| Formula | Space group | System | Functional | Volume [Å³/atom] | experiment |
|---|---|---|---|---|---|
| orthorhombic C3H7NO2Se | P2_12_12_1 | - | rVV10 | 9.7 | - |
| tetragonal ZrRu5Si4 | P4/mmm | - | HSE06 | 13.1 | - |
| orthorhombic C6H3I3 | P2_12_12_1 | under 3 GPa pressure | HSE06+D3 | 15.9 | C6H3I3 (P212121) at ambient pressure: volume 18.62 Å³/atom (161 K, diffraction) |
| orthorhombic HfZr4In | Cmmm | - | HSE06 | 22.7 | - |